First-principles data

| Compound | Symmetry | Theory | Remark | Result | experimental value |
|---|---|---|---|---|---|
| YRb3F6 | Fm-3m, cubic | DFT-HSE06 | - | calculated smallest direct gap 7.93 eV | - |
| rubidium triborate (RbB3O5) | P2_12_12_1, orthorhombic | DFT-HSE06 | - | calculated smallest direct gap 7.34 eV | - |
| Mn2Te3O8 | C2/c, monoclinic | r²SCANh | - | calculated smallest direct gap 3.39 eV; crystal density 5.05 g/cc; E_hull (compound itself excluded from the hull) -12 meV/atom | - |
| Y2SrS4 | Pnma, orthorhombic | DFT-HSE06 | - | calculated smallest direct gap 2.76 eV; calculated energy gap including spin-orbit interaction 2.75 eV | band gap 3.1 eV (orthorhombic) |
| Cs2AgVS4 | Fddd | r²SCAN+rVV10 | - | calculated smallest direct gap 1.78 eV | - |
| RhBiTe | P2_13, cubic | DFT-HSE06 | - | calculated smallest direct gap 0.63 eV | - |
| calcium lanthanum sulphide (CaLa2S4) | I-42d, tetragonal | DFT-HSE06 | - | calculated smallest direct gap 3.09 eV; calculated energy gap including spin-orbit interaction 3.03 eV | CaLa2S4 (Th3P4 type, I-43d): band gap 2.7 eV (powder) |
| Pb3CaTe4 | Cmmm, orthorhombic | DFT-HSE06 | - | calculated smallest direct gap 1.34 eV | - |
| AgYbS2 | I4_1/amd, tetragonal | DFT-HSE06 | - | calculated smallest direct gap 0.14 eV | - |
| Nb3LaO9 | Cmcm, orthorhombic | DFT-HSE06 | - | calculated smallest direct gap 4.01 eV | - |
| rutile tin(IV) oxide | P4_2/mnm, tetragonal | DFT-r2SCAN | - | calculated smallest direct gap 1.77 eV | band gap 3.59 eV (rutile, direct forbidden) |
| La3ZnAlS7 | P63 | DFT-HSE06 | - | calculated smallest direct gap 3.53 eV; calculated energy gap including spin-orbit interaction 3.25 eV | - |
| ZnK2GeSe4 | I-42m, tetragonal | DFT-HSE06 | - | calculated smallest direct gap 2.87 eV; calculated energy gap including spin-orbit interaction 2.51 eV | - |
| Tm3Ag3Sb4 | I-43d | DFT-HSE06 | 4f levels left out | calculated smallest direct gap 1.15 eV; calculated energy gap including spin-orbit interaction 0.90 eV | - |
| ZrKCs2OF5 | I4mm, tetragonal | DFT-r2SCAN | - | calculated smallest direct gap 5.67 eV | - |
| CaB2C4 | Amm2, orthorhombic | DFT-HSE06 | - | calculated smallest direct gap 0.33 eV | - |
| K2MoF5 | Pnma | DFT-HSE06 | - | calculated smallest direct gap 4.52 eV; calculated energy gap including spin-orbit interaction 4.46 eV | - |
| cubic magnesium dioxide | - | DFT-HSE06 | - | calculated smallest direct gap 6.46 eV | MgO2 (Pa-3): optical gap 4.41 eV (nanostructure, UV-Vis absorption) |
| InSiS3 | P-31m | DFT-HSE06 | - | calculated smallest direct gap 2.93 eV | - |
| CdCu2GeTe3Se | Cm, monoclinic | DFT-HSE06 | - | calculated smallest direct gap 0.70 eV; calculated energy gap including spin-orbit interaction 0.50 eV | - |
| Ta4Sr5O15 | P-3m1, trigonal | DFT-HSE06 | - | calculated smallest direct gap 4.61 eV; calculated energy gap including spin-orbit interaction 4.47 eV; crystal density 7.27 g/cc; E_hull (compound itself excluded from the hull) 15 meV/atom | band gap 4.75 eV (powder) |
| GaScMgO4 | R3m, rhombohedral | DFT-HSE06 | - | calculated smallest direct gap 5.03 eV; calculated energy gap including spin-orbit interaction 5.01 eV | - |
| CaFeC2O6 | P-1, triclinic | r²SCAN+U | - | calculated smallest direct gap 3.33 eV | - |
| BiTmO3 | R3c, rhombohedral | DFT-HSE06 | 4f levels left out | calculated smallest direct gap 4.65 eV; calculated energy gap including spin-orbit interaction 4.16 eV | - |